Simulation summary

Mo2S3Se [Cm], sheet, 2 layers; HSE06@PBE (remark: doubtful); IP: 5.94 eV
SrCaOsH₆ [F4̄3m]; r²SCAN+SOC; cell volume per atom: 11.4 Å³ per atom
Li4Cu3AgS4 [I-42m]; r²SCAN; formation energy from the elements: -0.82 eV per atom
Co₄GeSi₃ [R3], zinc replacing cobalt (Zn_Co) (next to 6 Co, 1 Ge and 6 Si), sublattice concentration 1/16; MACE-MPA-0 (machine-learned potential); substitutional energy: 2.29 eV
cubic BaF₂, (111)-oriented surface, 3.6 Å slab; HSE06; computed smallest valence-to-conduction band gap at the same k-point: 7.331 eV [measured: bulk BaF2 (fluorite, Fm-3m): smallest direct gap = 11.0 eV (single crystal, Γ15-Γ1 interband transition, above exciton peak, reflection spectra)]
CoNi₂S₄ [Fddd], aluminum replacing cobalt (Al_Co), sublattice concentration 1/4; PET-OMat-S (machine-learned potential); substitutional energy: -0.74 eV
Sn₂AsBr [Pmn2₁], 2D sheet, 1-layer slab; HSE06@PBE; computed bandgap energy: 0.90 eV
CoCu [P-6m2]; MEAM (force field); elastic constant C44: 52.07 GPa
Al₂AsSb [P4̄m2], neutral hydrogen interstitial (Hᵢ), 32-atom host supercell; PBEsol; maximum atomic displacement in the host lattice: 0.490 Å
Heusler VCo₂Sn, (110)-oriented surface, 6.4 Å slab; PBE; work function φ: 4.45 eV
TiAl₂ [Cmmm], (010)-oriented surface, 12.2 Å slab; revPBE (remark: doubtful: it includes the strain energy of another functional's geometry); surface energy σ: 1.56 J/m2
NbS₂Cl₂ [C2/m], neutral sulfur-on-chlorine antisite (S_Cl), 30-atom host supercell; PBE+D3(BJ); average nearest-neighbor outward relaxation at the defect site: -0.072 Å; maximum atomic displacement in the host lattice: 0.146 Å
orthorhombic GeS [Pnma], sheet, 3 layers; r²SCAN+rVV10; electron affinity χ: 3.55 eV [measured: GeS (Pnma): electron affinity = 4.11 eV (photoemission ionisation energy minus band gap)]
Al₂TeSe [R3m], 2D sheet, 4-layer slab; HSE06 (remark: doubtful); IP: 5.73 eV
dhcp Al, (0001)-oriented surface, 11.8 Å slab; PBEsol; surface energy σ: 0.98 J/m2 [measured: Al (fcc, Fm-3m): mean surface energy = 1.169 J/m² (polycrystal, ultrasonic measurement)]
SnSeS [P1], 2D sheet, 1-layer slab; LDA (remark: doubtful); IP: 6.59 eV
LiAgNb2O6 [R3]; PBE (remark: doubtful); hole eff. mass (directional harmonic avg.): 2.630 m_0
Sn3Ge4Si5 [P3m1], neutral Ge-on-Sn antisite (site 3 of 3), 36-atom cell, from the pure elements; PET-OMat-S (machine-learned potential); energy of formation: -0.32 eV
Ni₂CuSn [Ama2], (100)-oriented surface, 4.3 Å slab; MACE-MPA-0 (machine-learned potential); surface energy σ: 1.09 J/m2
CoNiSi₄ [I4₁/amd]; r²SCAN; mean density of states in a window of roughly ±0.4 eV centred on EF: 0.166 states/eV per atom
FeCoNi₂B₂ [Fmm2], (110)-oriented surface, 7.3 Å slab; PBE; work function φ: 4.58 eV
GeBi₂Te₄, 2D sheet; LDA (remark: doubtful); IP: 5.47 eV
Ge [Ia-3], neutral Ge vacancy, 32-atom cell; PBE; mean density of states in a window of roughly ±0.4 eV centred on EF: 0.229 states/eV per atom
InGaAl₂N₄ [P3m1], yttrium replacing indium (Y_In), sublattice concentration 1/4; r²SCAN (remark: doubtful: it includes the strain energy of another functional's geometry); substitutional energy: -2.73 eV